| Crystal | Space group | System | expt. | Method | Remark | Result |
|---|---|---|---|---|---|---|
| Ag2AuSe2 | C2/m | - | - | r2SCAN-L | - | theoretical band gap 0.00 eV |
| VPd4Au3 | Fmmm | -2% biaxial strain in the (001) plane | - | PET-OMat-S (machine-learned potential) | - | energy relative to the unstrained cell 6.301 meV/atom; mean in-plane stress, positive in tension -3.316 GPa |
| chalcopyrite silver indium telluride | - | P = 3 GPa | AgInTe2 (I-42d) at ambient pressure: volume = 33.02 Å³/atom (diffraction) | MACE-MPA-0 (machine-learned potential) | - | volume 32.7 Å³/atom |
| TaNiPd | Pmmn | - | - | r²SCAN | - | volume 14.4 Å³/atom |
| As2Te5 | C2/m | under biaxial strain of -1% in the (100) plane | - | rev-vdW-DF2 | - | volume 30.4 Å³/atom |
| Ga2AlNP2 | P3m1 | - | - | HSE | - | theoretical band gap 0.00 eV |
| IrNbSi | P-62m | - | - | HSE | doubtful: it includes the strain energy of another functional's geometry | energy of formation -0.92 eV/atom |
| C2H6Hg | P21/c | at 0.5 GPa | - | rVV10 | doubtful | hole mass (harmonic mean over directions) 1.885 m_e |
| AgS | C2/c | - | - | HSE | - | theoretical band gap 0.00 eV |
| Fe4N3 | I4/mmm | ferromagnetic configuration | - | GGA-PBEsol | - | volume 8.5 Å³/atom |
| Pd18Mo2MgLi3 | I4mm | - | - | SevenNet-0 (machine-learned potential) | - | shear modulus (Hill average) 36.01 GPa; Young's modulus (Hill average) 99.08 GPa; elastic constant C11 195.7 GPa; elastic constant C12 90.78 GPa; elastic constant C13 117.7 GPa; elastic constant C33 153.3 GPa |
| Ni4Co3Mn3 | P3m1 | - | - | MACE-MPA-0 (machine-learned potential) | - | bulk modulus 177 GPa |
| CoAsO4 | C2/m | - | - | GGA-PBEsol | - | mean electron mass 1.04 m_e |
| LiH3NCl | P21 | - | - | rev-vdW-DF2 | - | bulk modulus 17 GPa |
| Be12Ta | I4/mmm | - | - | r²SCAN | - | volume 8.6 Å³/atom |
| In3Ga5P7Sb | Pm | - | - | HSE | - | theoretical band gap 0.33 eV |
| alpha-Cu2BaSe2 | - | under biaxial strain of +1.2% in the (001) plane | unstrained Cu2BaSe2 (Pnma): band gap = 1.8 eV (powder, 295 K, diffuse reflectance) | M06-HF | - | theoretical smallest direct gap 6.918 eV |
| Al3NiPt2 | P-4m2 | - | - | WC | - | volume 16.6 Å³/atom |
| ZnAgCr4Se8 | F-43m | - | - | GGA-PBEsol | without LO-TO splitting | top optical phonon 288 cm-1 |
| Au3In | I4/mmm | - | - | optB86b-vdW | - | density of states within about 0.2 eV of the Fermi level 0.317 states/eV per atom; mean Fermi velocity 10.60 10⁵ m/s |
| SnIrHf | Pnma | - | - | LAK | doubtful: it includes the strain energy of another functional's geometry | energy of formation -0.52 eV/atom |
| Mg3La3Pt2Pd | P-62m | - | - | r²SCAN | - | energy of formation -0.88 eV/atom |
| V5CN4 | R-3m | - | - | GGA-PBEsol | - | energy of formation -1.07 eV/atom |
| TiCu2BaS4 | I222 | P = 1.5 GPa | - | GGA-PBEsol | - | mean electron mass 0.51 m_e |
| Pb4Cd2Se3Te3 | Cm | - | - | HSE | - | theoretical band gap 0.85 eV |
| cesium hexafluoromanganate(IV) | P-3m1 | under biaxial strain of -1% in the (0001) plane | - | LDA | - | net moment 0.33 μB/atom |
| Cr5Al2CN2 | R-3m | spins ferromagnetic | - | GGA-PBEsol | - | theoretical band gap 0.00 eV |
| CeCs2Br6 | P-3m1 | - | - | SG4 | - | energy of formation -1.79 eV/atom |
| 1T-PtS2 | P-3m1 | +3% biaxial strain in the (10-10) plane, other dimensions held | unstrained PtS2 (P-3m1): band gap = 0.95 eV | rVV10 | - | theoretical band gap 0.35 eV |
| W8Nb | I4/mmm | - | - | GFN1-xTB (tight binding) | - | shear modulus (Hill average) 145.5 GPa; Young's modulus (Hill average) 375.2 GPa; elastic constant C11 429.9 GPa; elastic constant C12 228.0 GPa; elastic constant C13 230.5 GPa; elastic constant C33 433.4 GPa |
| Al2Mg3SiO8 | Cm | under biaxial strain of +0.5% in the (010) plane | - | GGA-PBEsol | - | hole mass (harmonic mean over directions) 3.693 m_e; energy relative to the unstrained cell 0.335 meV/atom; mean in-plane stress, positive in tension 1.349 GPa |
| C12H14Ru | P212121 | at 4.5 GPa | - | rVV10 | - | lowest optical phonon at the zone centre (negative if imaginary) 53.48 cm⁻¹ |